Computed values

Experimentally, C2H3N5O2 (P212121) has a volume of 9.82 Å³/atom (293 K, diffraction).
Task: estimate the DFT (LDA) result for C2H3N5O2 (space group P2_12_12_1, No. 19).
Answer: cell volume per atom 8.8 Å³ per atom

Task: estimate the DFT (r2SCAN) result for SnTiSr2O6 (space group Pmm2, No. 25).
Answer: cell volume per atom 12.7 Å³ per atom

Q: What does DFT (LDA) give for ZrSi3C2Ge2 (space group Cm, No. 8) (at p = 1.5 GPa)?
A: The cell volume per atom is 14.4 Å³ per atom.

Q: What does DFT (PBEsol) give for ordered IrSnSe0.5S0.5 (space group Pc, No. 7) (under biaxial strain of -1.2% in the (010) plane)?
A: The cell volume per atom is 19.0 Å³ per atom.